PBEsol predicts that a CuNi(1 1 0) slab (P4/mmm, tetragonal) (thickness t = 3.5 Å) has a mean NN distance of 2.390 Å, a film thickness measured between the outermost atomic centers of 1.725 Å and a min. internuclear distance of 2.340 Å.

HSE06@PBE predicts that Bi2S3 (R-3m) has a calculated electronic band gap of 1.05 eV. Measurements on Bi2S3 (orthorhombic, Pnma) find a band gap of 1.3 eV.

SevenNet-l3i5 (machine-learned potential) predicts that TaNbO₅ (C2/m, monoclinic) has a formation energy referenced to the Cmmm phases of Ta₂O₅ and Nb₂O₅ of -1.569 meV/atom.

PBEsol gives a sheet of Hf2SnS5O a mean NN distance of 2.357 Å, a vertical distance between the top and bottom atoms of 3.235 Å, an a-axis length of 3.589 Å, a b-axis lattice constant of 18.18 Å, an average distance between S and its 3 nearest neighbours of 2.539 Å and an average distance between O and its 3 nearest neighbours of 2.164 Å.

r²SCAN gives a θ-Al₂Cu(1 0 1) slab (I4/mcm, tetragonal) (thickness t = 5.6 Å) a work function Φ of 4.55 eV.

MACE-MPA-0 (machine-learned potential) predicts that a neutral C interstitial in Zr2TiN3 (P2/m) (24-atom cell, from the pure elements) has a defect formation enthalpy ΔH_f of 2.77 eV.

rigid-ion Morse (force field) predicts that BaSrZrTiO6 (Pmmm) has a shear modulus (VRH average) of 95.28 GPa, a Hill-averaged Young's modulus of 241.3 GPa and a highest Γ-point phonon frequency of the simulation cell of 900.9 1/cm.

PBEsol gives a neutral vacant O site (next to 2 Si) in GeSiN₂O (Cm, monoclinic) (30-atom host supercell, chemical potentials taken from the elemental phases) a defect formation enthalpy ΔH_f of 5.71 eV.

PBE+D4 predicts that O-site F (next to 1 Cu and 3 Ga) in InCuGa₂O₄ (P6̄m2, hexagonal) (substituted fraction x = 1/16) has a calculated largest eigenvalue gap in the neighborhood of the Fermi level of 0.238 eV and a calculated HOMO-LUMO energy gap ΔE_HL of 0.000 eV.

PBEsol gives a WMo₂Si₆(0 0 1) slab (C222, orthorhombic) (thickness t = 19.8 Å) a mean NN distance of 2.517 Å, a film thickness measured between the outermost atomic centers of 17.61 Å and a min. internuclear distance of 2.427 Å.

AM05 predicts that a WMo(0 0 1) slab (P2₁/m, monoclinic) (thickness t = 5.2 Å) (remark: doubtful: it includes the strain energy of another functional's geometry) has a surface energy per unit area of 3.46 J m⁻².

MACE-MPA-0 (machine-learned potential) predicts that CsRbAgInBr₆ (F4̄3m, cubic) (remark: doubtful: the cell and its end members may not have kept one structure) has a formation energy referenced to the Fm3̄m phases of Cs₂AgInBr₆ and Rb₂AgInBr₆ of 0.491 meV/atom.